LiIO3 in P63, (10-10) surface, 18.7 Å film by DFT-PBEsol -> mean nearest-neighbour distance 1.878 Å, slab thickness between the outermost nuclei 18.96 Å, shortest interatomic distance d_min 1.805 Å
FeMoSi₂ in P2₁, monoclinic, (001)-oriented surface, d_slab = 4.7 Å by DFT-r2SCAN -> near-Fermi-level density of states (DOS, window half-width ≈ 0.2 eV) 0.769 states/eV per atom, spin polarisation near the Fermi level -23.86 %, maximum local spin moment 2.270 μ_B
SnGe in Pmma, orthorhombic, (001)-oriented surface, d_slab = 6.3 Å, hydrogen termination by PBE+D3(BJ) -> ionization energy 4.98 eV
Mn2GaB in Pmn21, (010) surface, 6.5 Å film by DFT-PBEsol -> magnetic moment per atom 1.05 μB per atom
GeSi3C in Cm, (010) surface, 5.3 Å film by DFT-r2SCAN -> work function φ 4.86 eV
MnBi₂Te₄ in R-3m, rhombohedral, isolated sheet, layer count 2 by SevenNet-0+D3(BJ) (machine-learned potential) -> cleavage energy 0.43 J/m2
ZrAs₂ (zirconium diarsenide) in Pnma, orthorhombic by DFT-PBEsol -> average volume per atom 18.6 A^3/atom; vs measured: volume 18.87 Å³/atom (diffraction)
SrCaPb₂Ti₄O₁₂ in I4/mmm, tetragonal by DFT-PBE -> calculated density 6.290 g/cm³, mean nearest-neighbour distance 2.122 Å, unit-cell edge length a 5.568 Å, lattice parameter c 15.76 Å, mean interatomic distance between strontium and its 12 nearest neighbouring atoms 2.762 Å, mean interatomic distance between calcium and its 12 nearest neighbouring atoms 2.746 Å
MgS₂ in R-3m, rhombohedral, (11-20)-oriented surface, d_slab = 9.8 Å by DFT-HSE06 -> calculated energy gap 2.17 eV
Sr₃Zr₂SnO₉ in Cmmm, orthorhombic by DFT-PBE -> average volume per atom 14.3 A^3/atom
InGa2AlSbAs3 in Cm by SevenNet-l3i5 (machine-learned potential) -> average volume per atom 26.5 A^3/atom
Ag2ReTcO8 in I-4 by DFT-PBEsol (remark: doubtful: it includes the strain energy of another functional's geometry) -> enthalpy of formation -1.17 eV per atom
CoB (cobalt monoboride) in Pnma, orthorhombic, (100)-oriented surface, d_slab = 12.9 Å by BLYP (remark: doubtful) -> near-Fermi-level density of states (DOS, window half-width ≈ 0.2 eV) 0.526 states/eV per atom
LaN₃O₆ in R3m, rhombohedral, substitutional Hf impurity at the La site, 1 of 5 replaced by DFT-PBEsol (remark: doubtful) -> total magnetization of the cell 1 μ_B
BiSb₅Te₉ in P1, triclinic, neutral Te-site vacancy (site 4 of 9), 30-site supercell, all Δμ = 0 relative to the elemental phases by revPBE+D3(BJ) (remark: doubtful: it includes the strain energy of another functional's geometry) -> ΔE_f 1.98 eV
half-Heusler NiMnSb in F-43m, (110) surface, 8.2 Å film by DFT (LDA) -> work function φ 4.37 eV